First-principles data

DFT (PBEsol) run on MgMnCr4Se8 (F-43m, #216) (remark: without LO-TO splitting) finished: highest phonon wavenumber at q = 0 (without LO–TO splitting) = 298 cm⁻¹
DFT (r2SCAN) run on orthorhombic Ti3Sn finished: electron-phonon coupling constant λ = 0.473, electron mean free path λ (300 K) = 2.383 nm
DFT (PBEsol) run on RbNaLiAs (R3m) finished: cell volume per atom = 30 Å³/atom
DFT (r2SCAN) run on PbSi3O8 (P2/m, #10) finished: ⟨d⟩ from the Pb site to its 6 NNs = 2.112 Å
LDA (VWN) run on MgZn3O4 (Cmmm) finished: computed E_g^dir = 1.342 eV; vs expt.: Mg0.25Zn0.75O (alloy, wurtzite, P63mc): band gap 3.8 eV (film, 300 K, optical absorption)
DFT (r2SCAN) run on SrCaNCl (R-3m, #166) (remark: doubtful) finished: hole effective mass (harmonic mean over directions) = 2.724 m0
DFT (r2SCAN) run on SrTiIrIn (F-43m, #216) (remark: without LO-TO splitting) finished: highest phonon wavenumber at q = 0 (without LO–TO splitting) = 203 cm⁻¹
Stillinger-Weber (force field) run on ZnCd2Se3 (P3m1, #156) finished: cell volume per atom = 26 Å³/atom
DFT (PBEsol) run on MgCdTe2 (P-4m2, #115), biaxial ε_∥ = -1.2%, (001) plane finished: computed E_g^dir = 1.412 eV
SOGGA run on Ca2IrCdC (P4/mmm, #123) finished: computed band gap = 0.0 eV
DFT (PBEsol) run on Ca4SnP (P4/mmm, #123) finished: bulk modulus K = 39 GPa
mTASK run on TiSiC2 (P-4m2) finished: average electron effective mass = 0.44 m0